Calculated properties

formula, space group, case, expt., theory, computed electronic band gap [eV]
HfSnZnN (hafnium tin zinc nitride), Cmcm, -, -, HISS, 0.00
CdAlH5, Immm, -, -, HSE06, 0.67
Mn₂AlB₂ MAB phase, -, +2.4% biaxial strain in the (001) plane, "unstrained Mn2AlB2 (Cmmm): band gap = 0 eV (metallic, no gap)", r²SCAN, 0.00
Cu₂Se (copper selenide), Pn3̄m, -, Cu2Se (phase not stated): band gap = 1.4 eV, WC, 1.67
KRbLa2O4, P-6m2, -, -, evGW@r²SCAN, 5.93
intermetallic Ta₂Ir, I4/mmm, -2% uniaxial strain along [001], -, HSE06, 0.00
intermetallic MgTaAu₆, P4/mmm, -, -, BLYP, 0.00
ordered Ge₀.₇₅Sn₀.₂₅Se₀.₅Te₀.₅, P4mm, "+1.6% uniaxial strain along [110], other dimensions held", -, mBEEF, 0.50